Simulation summary

Task: estimate the r2SCAN meta-GGA result for a (100) slab of V$_5$Al$_3$ (space group I4/mmm, No. 139) (7.3 Å film).
Answer: electronic DOS in a window of about ±0.2 eV centered on the Fermi energy 0.815 states/eV per atom

Task: estimate the DFT-LDA result for neutral cobalt on the germanium site ($\mathrm{Co_{Ge}}$) (next to 3 Co, 2 Ge and 6 Pd) in PdCoGe (space group P$\bar{6}$2m, No. 189) (27-atom cell, from the pure elements) (remark: not the ground state; doubtful: it includes the strain energy of another functional's geometry).
Answer: E$_f$ 2.02 eV

Task: estimate the r2SCAN meta-GGA result for a mercury substitutional on boron ($\mathrm{Hg_{B}}$) in chalcopyrite CuBS$_2$ (1 in 10).
Answer: calculated largest spacing between adjacent energy levels near the Fermi level 2.149 eV and calculated ε(lowest unoccupied) − ε(highest occupied) 0.000 eV
Measurements on undoped CuBS2 (I-42d) find a band gap of 3.61 eV (powder, UV-Vis diffuse reflectance).

Task: estimate the r2SCAN+rVV10 result for a silver substitutional on iridium ($\mathrm{Ag_{Ir}}$) (next to 6 Ir and 6 Ta) in Ta$_4$Ir$_5$ (space group I4/mmm, No. 139) (1 in 15).
Answer: ΔE$_{sub}$ 2.64 eV

Task: estimate the r2SCAN meta-GGA result for a neutral missing gold atom ($\mathrm{v_{Au}}$) in TiAuIn$_2$ (space group P4/mmm, No. 123) (32-atom cell).
Answer: electronic DOS in a window of about ±0.4 eV centered on the Fermi energy 0.575 states/eV per atom

Task: estimate the HSE06 hybrid DFT result for P substituting for C (site 2 of 4) in Zr6NbMoC8 (space group C2/m) (1 in 24) (remark: doubtful: it includes the strain energy of another functional's geometry).
Answer: ΔE$_{sub}$ -0.01 eV

Task: estimate the r2SCAN meta-GGA result for the (010) surface of ZrTiMo2C4 (space group C2/m) (7.7 Å film).
Answer: work function φ 3.66 eV

Q: What does r2SCAN meta-GGA give for substitutional arsenic ($\mathrm{As_{Bi}}$) in α-Bi (1 in 32) (remark: doubtful)?
A: The electronic DOS in a window of about ±0.4 eV centered on the Fermi energy is 0.137 states/eV per atom.

Q: What does DFT (PBEsol) give for neutral bismuth on the palladium site ($\mathrm{Bi_{Pd}}$) in PtPd$_3$Bi$_8$ (space group R$\bar{3}$, No. 148) (24-atom cell)?
A: The electronic DOS in a window of about ±0.4 eV centered on the Fermi energy is 0.471 states/eV per atom.

Q: What does r2SCAN meta-GGA give for the (110) surface of VRuIrGa (space group F-43m) (4.2 Å film)?
A: The electronic DOS in a window of about ±0.2 eV centered on the Fermi energy is 0.588 states/eV per atom and the spin polarization near the Fermi level is 1.04 %.

Q: What does r2SCAN0 give for Ca$_2$NiTe$_4$O$_{10}$Cl$_2$ (space group P$\bar{1}$, No. 2)?
A: The calculated largest spacing between adjacent energy levels near the Fermi level is 5.681 eV, the calculated ε(lowest unoccupied) − ε(highest occupied) is 5.681 eV and the maximum atom-resolved spin moment is 1.762 Bohr magnetons.

Q: What does DFT (PBEsol) give for an antimony substitutional on tellurium ($\mathrm{Sb_{Te}}$) (site 4 of 4) in Hg$_3$Zn$_5$S$_4$Te$_4$ (space group Pm, No. 6) (1 in 8)?
A: The ΔE$_{sub}$ is 1.25 eV.